First-principles data

Rh/Rh(100) (T = 520 K, F = 60 ML/s) | VASP (PBE) | diffusion barrier on the terrace: 0.800 eV | total barrier for downward step crossing: 1.03 eV | base-10 logarithm of the areal density of islands in cm⁻²: 13.32 | exposed seed fraction at a nominal coverage of 1 ML: 27.0 % | share of atoms swapped into the seed layer: 0.0 %
+0%-strained GaN heterostructure with four AlN and then three GaN monolayers, a top layer of NbN and indium in plane 2 of the channel | Our DFT code (LDA) (remark: planes in order from the GaN) | 2DEG density: 6.58 10¹²/cm² | ⟨Φ<sub>B</sub>⟩: 1.45 eV | minimum buckling height of the nitride planes: 0.55 angstrom | 2DEG depth: 3.56 angstrom | sub-band splitting: 0.806 eV
β-arsenic tritelluride [R-3m, rhombohedral] | r2SCAN | mean atomic volume: 29.6 Å³ per atom [expt.: As2Te3 (C2/m): volume = 28.45 Å³/atom (diffraction)]
I-Cu2WS4 [I-42m] | r²SCAN+rVV10 | mean atomic volume: 21.0 Å³ per atom
monoclinic Tl<sub>5</sub>P<sub>3</sub>O<sub>10</sub> [C2, monoclinic] | HSE06 | calculated electronic band gap: 4.17 eV
rhombohedral Pt<sub>7</sub>Rh<sub>2</sub>Te<sub>8</sub> [R-3m, rhombohedral] | r²SCAN+rVV10 | formation enthalpy: -0.31 eV per atom
SiGe alloy (Ge fraction: 5%, dopant: B, doping level: 10^19.2/cm³, growth temperature: 900 °C) | Our DFT code (r²SCAN) | log10 of the hole concentration in cm⁻³: 19.20 | log₁₀ of the solute saturation concentration in cm⁻³: 19.60 | solute supersaturation Δμ: -0.129 eV
CaGa2O4 [P21/m] | HSE06 | calculated smallest direct gap: 5.23 eV